DFT results

| Compound | Symmetry | Case | Functional | Mean atomic volume [Å3/atom] | measured |
|---|---|---|---|---|---|
| ordered CuS$_{0.5}$Te$_{0.5}$ | R3m, #160 | - | DFT-r2SCAN | 21 | - |
| TiPdSi | P-62m | - | DFT-r2SCAN | 15 | - |
| Y$_{2}$Te$_{3}$ | R$\bar{3}$c, #167 | - | DFT-r2SCAN | 36 | - |
| 3R-NbSe$_{2}$ | - | - | optB88-vdW | 22 | volume = 21.62 Å³/atom (diffraction) |
| AlNbO4 | F-43m | - | MACE-MPA-0 (machine-learned potential) | 24 | - |
| 1T-HfSe2 | P-3m1 | at 3 GPa | r2SCAN+D3(BJ) | 23 | - |
| Ga$_{2}$SbBi | P$\bar{4}$m2, #115 | - | DFT-r2SCAN | 30 | - |
| NbPt2 | Immm | +2% uniaxial strain along [010] | DFT-r2SCAN | 16 | unstrained NbPt2 (Immm): volume = 15.60 Å³/atom (diffraction) |
| 3R-WS$_{2}$ | - | - | r2SCAN+D3(BJ) | 18 | volume = 17.74 Å³/atom (diffraction) |
| AlB2N3 | P-4m2 | - | DFT-r2SCAN | 7 | - |
| ordered Sn$_{0.4}$Si$_{0.3}$Ge$_{0.3}$ | Cm, #8 | - | GFN1-xTB (tight binding) | 26 | - |
| In$_{2}$IClBr$_{4}$ | P1, #1 | - | r2SCAN+D3(BJ) | 32 | - |